Computed values

When TiS [P-6m2] is calculated with PW91, the atomic volume is 15.1 A^3/atom. When TiS (R-3m) is measured, the volume is 14.86 Å³/atom (diffraction).
We ran GGA-PBEsol on RbO2 [I4/mmm] and found that its atomic volume is 18.8 A^3/atom. In the lab, it shows a volume of 21.23 Å³/atom (diffraction).
We ran PET-MAD-S 1.6+D3(BJ) (machine-learned potential) on w-AlN (+1% isotropic strain within the (0001) plane) and found that its atomic volume is 10.4 A^3/atom. Measurements on unstrained AlN (P63mc) find a volume of 10.43 Å³/atom (diffraction).
When wurtzite ZnSe [P63mc] is calculated with Stillinger-Weber (force field), the atomic volume is 22.8 A^3/atom. In experiments on it, the volume is 22.39 Å³/atom (diffraction).
We ran r²SCAN on LaB6 [Pm-3m] and found that its atomic volume is 10.2 A^3/atom. Experimentally, it has a volume of 10.26 Å³/atom (diffraction).
We ran PET-OMAD-S (machine-learned potential) on NbV [Pm-3m] and found that its atomic volume is 15.3 A^3/atom.
When collapsed tetragonal CaFe2As2 is calculated with LDA, the atomic volume is 15.3 A^3/atom.
When cristobalite-type BPO4 is calculated with rev-vdW-DF2, the atomic volume is 10.4 A^3/atom. Experimentally, it has a volume of 10.38 Å³/atom (diffraction).
When Ag [Fm-3m] (+0.75% isotropic strain within the (001) plane) is calculated with SCC-DFTB (tight binding) (remark: doubtful: the k-mesh, or the interpolation on it, may be too coarse), the atomic volume is 19.2 A^3/atom. As measured, unstrained Ag (Fm-3m) has a volume of 17.05 Å³/atom (293 K, diffraction).
We ran GGA-PBE on NiSe2 [Pa-3] and found that its atomic volume is 17.4 A^3/atom. Experimentally, it has a volume of 17.67 Å³/atom (diffraction).
We ran PET-MAD-S 1.6 (machine-learned potential) on delafossite CuInO2 and found that its atomic volume is 13.7 A^3/atom. Experimentally, CuInO2 (R-3m) has a volume of 13.60 Å³/atom (diffraction).
When MgZn2O3 [I4/mmm] (-0.75% uniaxial strain parallel to [001]) is calculated with MS2, the atomic volume is 9.6 A^3/atom.
When zinc-blende InSb [F-43m] is calculated with GGA-PBEsol, the atomic volume is 34.7 A^3/atom. In experiments on it, the volume is 33.85 Å³/atom (diffraction).
We ran PET-OMat-S (machine-learned potential) on β-LiAl [Fd-3m] (+2% isotropic strain within the (001) plane) and found that its atomic volume is 16.2 A^3/atom.
When AlB2-type YB2 (-0.75% isotropic strain within the (10-10) plane) is calculated with WC, the atomic volume is 11.7 A^3/atom. Experimentally, unstrained YB2 (P6/mmm) has a volume of 12.12 Å³/atom (diffraction).
We ran r2SCAN+SOC on TiMoC [P3m1] and found that its atomic volume is 12.5 A^3/atom.